crystal  space group  system  theory  remark  result  lab value
Rh3HfB  Pm-3m, No. 221  (100)-oriented surface  r²SCAN+rVV10  -  surface energy γ 2.58 J/m²  -
Pd2La2O7  Fd-3m, No. 227  neutral missing O atom, in the oxygen-rich limit  r²SCAN  -  defect formation energy 2.38 eV  -
Co2FeSc  R-3m, No. 166  -  r²SCAN  -  G 55 GPa; Young's modulus (Y) 147 GPa  -
Zn3Ni20B6  Fm-3m, No. 225  (111)-oriented surface  the study of a molecule's splitting in DFT (r²SCAN, on a path from the gas that only a learned potential relaxed)  on the Ni6Zn side of (111)  DFT-r2SCAN reaction barrier for H2S dissociation starting from the free molecule and clean surface 0.00 eV  -
PdSi29N40  P1  (011) surface  r²SCAN  -  surface energy γ 2.38 J/m²  -
Zn3CuNi4  I4/mmm, No. 139  (100)-oriented surface, spin polarisation off  r²SCAN  -  surface energy γ 2.08 J/m²  -
CaO  F-43m  -  HSE06  -  volume 17.7 Å³/atom  CaO (Fm-3m): volume = 13.92 Å³/atom (300 K, diffraction)
kyawthuite (BiSbO4)  -  (100)-oriented surface  r²SCAN+rVV10  -  surface energy γ 0.96 J/m²  -